Computed values

compound & symmetry & case & experimental value & theory & remark & result \\
\hline
CrRuP & No. 62 & +1.6% (001) biaxial strain & - & SevenNet-l3i5 (machine-learned potential) & - & strain energy per atom 3.752 meV atom⁻¹; average in-plane stress (tensile positive) 2.880 GPa \\
La4Rh2Cu3Au & Cm & - & - & GGA-PBEsol & - & smallest first-neighbour distance of lanthanum 2.809 Å; longest La–neighbour distance in the first coordination sphere 3.347 Å \\
Ga$_3$N$_2$P & No. 155 & in the Ga$_3$N$_2$As lattice & - & r²SCAN+rVV10 & - & reciprocal of the direction-averaged inverse hole effective mass 1.853 m_0 \\
Hf$_4$CO & No. 109 & - & - & GGA-PBEsol & without LO-TO splitting & highest phonon wavenumber at q = 0 (without LO–TO splitting) 638 cm-1 \\
C$_{12}$H$_8$N$_2$O$_4$ & No. 2 & at 1 GPa & - & r²SCAN+D4 & - & calculated min. direct gap 2.625 eV \\
InAl$_2$As$_3$ & No. 8 & ordered Cm structure & - & GGA-PBEsol & - & atomic volume 24.5 Å³ per atom \\
RuIr$_8$ & No. 139 & - & - & GFN1-xTB (tight binding) & - & atomic volume 15.1 Å³ per atom \\
Mg2HfBiO6 & R3 & +2.4% biaxial strain in the (0001) plane & - & PET-MAD-S 1.6 (machine-learned potential) & - & strain energy per atom 12.72 meV atom⁻¹; average in-plane stress (tensile positive) 7.070 GPa \\
AlCrNi$_2$C & No. 123 & - & - & GGA-PBEsol & - & bulk modulus 222 GPa \\
Sr$_2$HgGe & No. 123 & ordered P4/mmm structure with 33% unlike-atom pairs & - & r2SCAN meta-GGA & - & atomic volume 29.8 Å³ per atom \\
Ba4CrCuF12 & C2/m & - & - & PBEsol+DMFT & - & long-time d-shell moment in the paramagnet (maximum over sites) 2.928 μ_B; largest instantaneous d-shell magnetic moment 3.004 μ_B \\
orthorhombic-I ZrO$_2$ & - & applied [010]–[001] shear of +3% & unstrained ZrO2 (monoclinic, P21/c): smallest direct gap = 5.3 eV (electron energy loss spectroscopy) & HSE06 hybrid DFT & - & calculated min. direct gap 5.525 eV \\
PbSnSe$_2$ & No. 2 & - & - & rev-vdW-DF2 & doubtful & m$_e$* 0.12 m_0 \\
VMo$_3$Au$_2$ & No. 1 & - & - & GGA-PBEsol & - & atomic volume 15.4 Å³ per atom \\
AuInSn & No. 99 & at 4 GPa & - & LAK & - & electronic density of states near the Fermi level (within about 0.2 eV) 0.392 states/eV per atom \\
TiSrAs₂O₈ & C2/c, monoclinic & on the lattice of SrTiP2O8 & - & r2SCAN meta-GGA & - & calculated min. direct gap 3.191 eV \\
Mg$_8$Cu$_5$AuGe$_2$ & No. 12 & at 8 GPa & - & HSE06 hybrid DFT & - & calculated energy gap 0.00 eV \\
BaAg5 & P6/mmm & - & - & GGA-PBEsol & - & heat of formation -0.15 eV/atom \\
NbTi6Mo & P4/mmm & - & - & SevenNet-l3i5 (machine-learned potential) & - & lowest Γ-point phonon frequency excluding acoustic modes (imaginary reported as negative) 85.21 cm-1 \\
SrPbO$_2$ & No. 164 & - & - & MGGAC & - & m$_e$* 0.46 m_0 \\
AgAlSe$_2$O$_8$ & No. 12 & at 4 GPa & - & r2SCAN meta-GGA & - & m$_e$* 0.46 m_0 \\
Zr2Nb2AlGa & P4mm & - & - & r2SCAN meta-GGA & - & electronic density of states near the Fermi level (within about 0.4 eV) 0.828 states/eV per atom; relative energy E$_{rel}$ (reference: P4/nmm ordering) 1.394 meV atom⁻¹ \\
tetragonal CuSr₂TeO₆ & I4/m, tetragonal & - & - & GGA-PBEsol & - & net spin moment 0.10 Bohr magnetons per atom \\
MoRuIrO$_6$ & No. 164 & at 6 GPa & - & HSE06 hybrid DFT & - & calculated energy gap 0.00 eV \\
Ca$_2$Ni$_2$O$_5$ & No. 123 & +3.6% (110) biaxial strain & - & HSE06 hybrid DFT & - & strain energy per atom 26.45 meV atom⁻¹; average in-plane stress (tensile positive) 10.26 GPa \\
Ti$_3$FeTe$_6$ & No. 148 & - & - & PET-OMat-S (machine-learned potential) & - & shear modulus (VRH average) 33.28 GPa; Young's modulus (Voigt–Reuss–Hill average) 80.52 GPa; elastic tensor component C$_{11}$ 82.96 GPa; elastic tensor component C$_{12}$ 23.03 GPa; elastic tensor component C$_{13}$ 29.69 GPa; elastic tensor component C$_{33}$ 85.85 GPa \\
PtInSi & P4/nmm & +1.5% uniaxial strain along [110] & - & LDA (VWN) & - & electronic density of states near the Fermi level (within about 0.2 eV) 0.346 states/eV per atom \\
CoIn$_8$ & No. 189 & +0.75% (0001) biaxial strain & - & GGA-PBEsol & doubtful & strain energy per atom 0.569 meV atom⁻¹ \\
Sc$_4$As$_2$Se$_3$ & No. 12 & - & - & SevenNet-0 (machine-learned potential) & - & shear modulus (VRH average) 26.46 GPa; Young's modulus (Voigt–Reuss–Hill average) 66.59 GPa; Poisson's ratio (Voigt–Reuss–Hill average) 0.258; longitudinal sound speed in the polycrystalline material 4.211 km/s; transverse sound velocity v$_t$ of the polycrystalline aggregate 2.404 km/s; θ$_D$ from the mean sound velocity 280.4 K \\
LiSeAsS & Cm & - & - & PET-OMat-S (machine-learned potential) & without LO-TO splitting & highest phonon wavenumber at q = 0 (without LO–TO splitting) 396 cm-1 \\
CClN & I4mm & at 3 GPa & - & r²SCAN+D3(BJ) & - & calculated min. direct gap 5.001 eV \\
CrCoPd6 & P4/mmm & - & - & r2SCAN meta-GGA & not the ground state & atomic volume 14.5 Å³ per atom \\